Compound & Space group & System & Method & Remark & Result & expt. \\
\hline
WMoSe$_{3}$Te & #156 & - & PBE+D3(BJ) & - & computed bandgap energy 0.6 eV & - \\
KNaI2 & R-3m & - & DFT-PBEsol & - & elastic modulus C$_{13}$ 11.37 GPa; elastic modulus C$_{33}$ 22.62 GPa; elastic modulus C$_{44}$ 10.78 GPa; Poisson's ratio (Voigt–Reuss–Hill average) 0.283; polycrystalline P-wave velocity 2.643 km/s; isotropic aggregate V$_{S}$ 1.455 km/s & - \\
CdFe$_{2}$SiO$_{6}$ & #164 & - & DFT-PBE & - & net magnetic moment μ 0.7 Bohr magnetons per atom & - \\
Zr$_{3}$GeO$_{8}$ & #115 & - & DFT-PBEsol & - & V/N 11 A^3/atom & Zr3GeO8 (I-42m): volume = 10.91 Å³/atom (diffraction) \\
BaZrO2Se & P4/mmm & - & DFT (LDA) & - & computed minimum direct band gap 1.869 eV & - \\
TiTa$_{3}$Co$_{8}$ & #115 & ε$_{biax}$ = -3% in the (001) plane, all other strains zero & DFT-PBEsol & - & net magnetic moment μ 0.0 Bohr magnetons per atom & - \\
Ba$_{3}$B$_{2}$N$_{4}$ & #19 & ε$_{biax}$ = +2.4% in the (001) plane & DFT-PBEsol & - & distance from B to its farthest first-shell neighbor 1.357 angstrom; out-of-plane strain ε$_{⊥}$ for the (001) orientation -2.337 % & - \\
PdAuAgPb & R-3m & at 5 GPa & EAM (force field) & - & V/N 19 A^3/atom & - \\
TaMo$_{3}$S$_{6}$Se$_{2}$ & #44 & -2% [100] uniaxial strain & AM05 & doubtful & average DOS within approximately ±0.4 eV of the Fermi level 0.241 states/eV per atom & - \\
Ge9Si7 & Pm & - & DFT-PBEsol & - & V/N 21 A^3/atom & - \\
pyrite-type FeTe$_{2}$ & - & - & DFT (r2SCAN) & doubtful & average DOS within approximately ±0.4 eV of the Fermi level 0.155 states/eV per atom & - \\
fcc In & - & - & DFT (LDA) & - & average DOS within approximately ±0.2 eV of the Fermi level 0.441 states/eV per atom; ⟨v$_{F}$⟩ 14.82 10⁵ m/s & - \\
orthorhombic MgGeN2 & Pna21 & +1.5% biaxial strain in the (001) plane & DFT-PBE & - & computed minimum direct band gap 2.601 eV & MgGeN2 (Pna21): band gap = 4.28 eV (film, optical transmittance) \\
W$_{2}$MoO$_{9}$ & #65 & ε$_{biax}$ = +2% in the (010) plane & DFT-PBE & - & a-axis length 7.594 angstrom; b 12.79 angstrom; lattice parameter c 3.899 angstrom; mass density 5.329 g/cm^3; average nearest-neighbour interatomic distance 1.927 angstrom; minimum distance from W to its nearest neighbors 1.913 angstrom & - \\
VMoGe$_{4}$ & #11 & -3% [100] uniaxial strain & DFT-PBE & - & average DOS within approximately ±0.4 eV of the Fermi level 0.462 states/eV per atom; strain-induced change in total energy 9.396 meV atom⁻¹; σ (uniaxial, tension positive) -6.404 GPa & - \\
Co3O4 & Fd-3m & +3% biaxial strain in the (001) plane & DFT-PBE & doubtful & mass density 6.123 g/cm^3; average nearest-neighbour interatomic distance 1.897 angstrom; minimum distance from O to its nearest neighbors 1.887 angstrom; distance from O to its farthest first-shell neighbor 1.952 angstrom; out-of-plane strain ε$_{⊥}$ for the (001) orientation -5.007 % & unstrained Co3O4 (cubic, Fd-3m): density = 6.07 g/cm³ (298 K) \\